Calculated properties

Q: What does revPBE+D3 give for antifluorite Li2Te (space group Fm-3m)?
A: The V/N is 20.6 Å3/atom.
When it is measured, the volume is 22.93 Å³/atom (diffraction).

Q: What does OFR2 give for 2-MnP₄ (space group P1̄, #2)?
A: The length of lattice vector a is 5.096 Å, the unit cell dimension b is 5.812 Å, the c-axis length is 5.843 Å, the angle between the b and c axes is 107.23 degrees, the unit cell parameter beta is 115.93 degrees and the γ is 93.85 degrees.
As measured, it has a = 5.861, b = 5.104, c = 5.836 Å (diffraction, on the paper's own axes).